Simulation summary

When SrCdC4 (Fmmm) (wavelength: 450, thickness: 10) is calculated with r²SCAN, for the best-conducting or the mean polarisation (remark: above a zero of ε1 at 3.66 eV that is too damped to count), the energy of the lowest plasmon for the best-conducting or the mean polarisation is 7.07 eV.

When SbOF (Pnma) is calculated with DFT-HSE06, the theoretical least direct gap is 5.01 eV.

When tetragonal Nb3KO7 (I-4m2, #119) (wavelength: 633, thickness: 200) is calculated with DFT-PBEsol, the least plasma energy over polarisations is 0.64 eV, the ratio of the second-greatest to the greatest of the three principal plasma energies is 1, the width of the clear window above the lowest plasmon is 1.02 eV, the reflectance at 633 nm is 27 %, the plasmonic quality −ε1/ε2 at 633 nm is 0.83 and the lightness L* is 43.

We ran DFT-r2SCAN on cubic NbK3Se4 (I-43m, #217) and found that its formation energy is -1.31 eV/atom.

When orthorhombic ditellurium iodide (Te2I) (Pbam, #55) is calculated with r²SCAN+D4, the volume is 34.7 Å³/atom. Experimentally, Te2I (Pnma) has a volume of 35.98 Å³/atom (diffraction).

We ran PET-OMat, anharmonic (SCPH), on a structure that the potential relaxed and DFT didn't on Cs2PdAs2 (Cmcm) (temperature: 600) and found that its lowest static frequency in the superlattice at 600 K by SCPH in a learned potential is 13 cm⁻¹, its static frequency of the softest mode that doubles the cell at 600 K by SCPH in a learned potential is 17 cm⁻¹, its static frequency of the lowest optical mode at Γ at 600 K by SCPH in a learned potential is 22 cm⁻¹, its anharmonicity σ at 600 K by SCPH in a learned potential is 0.43, its volume at 600 K by SCPH in a learned potential is 37.88 Å³ per atom and its vibrational free energy at 600 K by SCPH in a learned potential is -269.9 meV per atom.

We ran DFT-r2SCAN on K3Ag2Au2Se2 (P-3m1) and found that its volume is 27.6 Å³/atom.

We ran DFT-HSE06 on trigonal AlZn2SbSe2 (P3m1, #156) and found that its theoretical least direct gap is 0.91 eV.

We ran DFT-r2SCAN on hexagonal ordered Hg0.5Cd0.5 (P6/mmm, #191) and found that its net magnetic moment is 0.00 μB/atom.

When orthorhombic MnMgB4 (Pbam, #55) is calculated with a learned potential, quasi-harmonic to first order, on a structure that the potential relaxed and DFT didn't, the mean linear thermal expansion at 300 K by a learned potential is 8.2 10⁻⁶/K, the mean linear thermal expansion from 300 to 1000 K by a learned potential is 10.8 10⁻⁶/K, the mean Grüneisen parameter at 300 K by a learned potential is 1.40, the thermal pressure coefficient at 300 K by a learned potential is 4.18 MPa/K, the thermal expansion along a at 300 K by a learned potential is 6.4 10⁻⁶/K and the thermal expansion along b at 300 K by a learned potential is 7.5 10⁻⁶/K.

When trigonal As2O3Te2Cl8 (P-3, #147) is calculated with r²SCAN+rVV10, the volume is 27.6 Å³/atom.

When tetragonal Al4Sr (I4/mmm, #139) is calculated with DFT-r2SCAN, the net magnetic moment is 0.00 μB/atom.

When Lu2CuAuSe4 (P3m1) is calculated with DFT-HSE06, the theoretical least direct gap is 1.84 eV, the density is 8.00 g/cm³ and the energy above competing phases is 78 meV/atom.

When tetragonal silicon(IV) sulfide (I-42d, #122) is calculated with DFT-HSE06, the theoretical least direct gap is 4.33 eV.

We ran DFT-r2SCAN on tetragonal HgRa4 (I4/m, #87) and found that its formation energy is -0.18 eV/atom.

We ran DFT-HSE06 on rhombohedral CuAsTe2 (R3m, #160) and found that its theoretical least direct gap is 0.68 eV, its density is 6.25 g/cm³ and its energy above competing phases is 82 meV/atom.

When rhombohedral MgHgC2O6 (R-3, #148) is calculated with HSE06, on the structure from r²SCAN, of the electrons alone, at long wavelengths, the birefringence in HSE06 is 0.232 and the refractive index in HSE06 is 1.773.

When CsB(OH)4·2H2O (C2) (gap: G0W0) is calculated with the Bethe-Salpeter equation (on r²SCAN's bands, from G0W0's gap), the theoretical photon energy of the first bright exciton (counted from G0W0's gap) is 7.84 eV.

We ran DFT-HSE06 on orthorhombic PdK2As2 (Cmcm, #63) and found that its theoretical band gap is 1.54 eV.

When rhombohedral InAc3O6 (R-3, #148) is calculated with r²SCAN, averaged at 300 K, the mean hole mass is 4.04 mₑ.

When monoclinic GaNaTeS (Cc, #9) is calculated with r²SCAN+rVV10 (remark: without LO-TO splitting), the highest zone-center phonon frequency is 351 cm-1.

When cubic AlCuNi2 (Fm-3m, #225) is calculated with DFT-r2SCAN, the density is 7.67 g/cm³, the energy above competing phases is 24 meV/atom, the cohesive energy is 4.56 eV/atom and the states at Fermi level is 0.52 per eV per atom.

When Zr3TaCN3 (P4/mmm) is calculated with DFT-PBEsol, the phonon-limited resistivity at 300 K along the best direction is 14.25 μΩ cm, the ratio of the highest to the lowest resistivity by direction is 1.08 and the resistivity at 300 K of a square wire 8 nm wide is 21.3 μΩ cm.

When Y2Zr3O9 (P1) is calculated with DFT-r2SCAN, the theoretical least direct gap is 4.67 eV.